DFT results

Li2Y4Sc2N7 (R-3m) / r2SCAN / shear modulus: 105 GPa / Young's modulus: 257 GPa
ordered Sr0.5Ca0.5O2 (C2) / r2SCAN / calculated band gap: 3.58 eV
TlBiS2 (R-3m) / r2SCAN / bulk modulus: 46 GPa; vs experimental value: bulk modulus = 37.65 GPa (powder, equation of state under pressure)
InTe (R3m) / r2SCAN+rVV10 / shear modulus: 14 GPa / Young's modulus: 34 GPa
Fe2CoRu(111) surface (Fm-3m) / r2SCAN / surface energy: 2.84 J/m²
CsCuPTeSe2 (P2_1/c) / Boltzmann equation in the hybrid HSE06 / share of the lattice thermal conductivity that is tunnelling between modes at 300 K by the Boltzmann equation in HSE06: 31.00 % / ratio of the best direction's lattice thermal conductivity to the worst's at 300 K by the Boltzmann equation in HSE06: 2.85 / lattice thermal conductivity in its worst direction at 300 K by the Boltzmann equation in HSE06: 0.20 W/(m K) / mean width of the phonons, as a share of their frequency, at 300 K by the Boltzmann equation in HSE06: 4.30 % / mean lattice thermal conductivity in HSE06 at 300 K: 0.36 W/(m K)
Ca3BC17 (Amm2) / r2SCAN / shear modulus: 89 GPa / Young's modulus: 227 GPa
C11b NbSi2 (I4/mmm) / PBEsol / volume: 14.5 Å³ per atom; vs experimental value: NbSi2 (P6222): volume = 14.60 Å³/atom (diffraction)
Mg2RuH4 (Cmcm) / r2SCAN / volume: 9.9 Å³ per atom; vs experimental value: volume = 10.00 Å³/atom (diffraction)
Ni8Pt(103) surface (Immm) / r2SCAN / work function: 4.94 eV
HgSe (Pnma) / r2SCAN+rVV10 / bulk modulus: 24 GPa; vs experimental value: HgSe (zincblende, F-43m): bulk modulus = 50 GPa
PtSnO4 (P2/c) / r2SCAN / lattice thermal conductivity in its best direction at 300 K by the Boltzmann equation in r2SCAN: 43.65 W/(m K)